DFT results

compound	symmetry	system	observed	method	remark	mean atomic volume [Å³ per atom]
TaSiP	P4/nmm, #129	-	-	HSE	-	14.9
Hg2Pb6TeSSe6	I4mm, #107	-	-	SevenNet-0 (machine-learned potential)	-	29.3
PtIrPd6	P4/mmm, #123	-	-	r²SCAN	-	14.9
AgCu3Zn4	P4/mmm	+1.5% uniaxial strain along [001]	-	DFT-LDA	-	12.5
RuLa2LiO6	P21/c, #14	-1.2% (001) biaxial strain	unstrained RuLa2LiO6 (P21/c): volume 12.20 Å³/atom (diffraction)	GGA-PBEsol	-	11.9
Sn2Mo	Fddd, #70	-	-	PET-OMat-S (machine-learned potential)	-	21.2
MoZrHfSe6	P312, #149	-	-	rev-vdW-DF2	-	23.1
GaZnPdIr2FeTi2	I212121, #24	+2.4% uniaxial strain parallel to [100]	-	SevenNet-l3i5 (machine-learned potential)	-	14.2
Sc6C3N2	R-3m	-	-	GGA-PBEsol	-	14.9
GaSCl	Amm2, #38	+0.75% (001) biaxial strain	-	DFT-LDA	doubtful: it relaxed to a cell whose proportions differ from the given one's by over 8%	23.5
C20H14N4	P-1, #2	at 6 gigapascals	C20H14N4 (P-1) at ambient pressure: volume 10.10 Å³/atom (150 K, diffraction)	HSE06+D3	-	7.7
C8H4As2	P21/c, #14	-	-	rVV10	-	14.5
B3AlP3As	Pmm2, #25	-	-	LAK	-	14.4
CaZrN2	Imma	-	-	GGA-PBEsol	-	12.8
RbTaO3 (rubidium tantalate)	Pm-3m, #221	-	RbTaO3 (C2/m): volume 16.53 Å³/atom (diffraction)	CHGNet 0.3.0 (machine-learned potential)	-	13.5
BaKI2Br	Pmmm, #47	at 1.5 GPa, starting from Pmmm	-	r²SCAN	-	47.0
Au2Cu2Mg6Ba	Amm2, #38	-	-	r²SCAN	-	21.0
Cu3SbSe4	I-42m, #121	-1% uniaxial strain parallel to [001]	unstrained Cu3SbSe4 (I-42m): volume 22.59 Å³/atom (diffraction)	GGA-PBEsol	-	22.0
CrMnTiO6	P312, #149	-	-	MACE-MPA-0 (machine-learned potential)	not the ground state	10.1
AlIr6Sc5	Immm, #71	-	-	PET-OMat-S (machine-learned potential)	-	16.3
In2Ga2Sb3As	R3m	-	-	PET-OMAD-S (machine-learned potential)	-	30.1
SnCl2F	I4/mmm, #139	at 2 gigapascals	-	GGA-PBEsol	-	27.7
GePb5C5Sn	Pmm2, #25	-	-	SevenNet-l3i5 (machine-learned potential)	-	20.4
Mn2UGe2	I4/mmm, #139	+1.2% (001) biaxial strain	unstrained Mn2UGe2 (I4/mmm): volume 17.12 Å³/atom (diffraction)	HSE	doubtful	19.8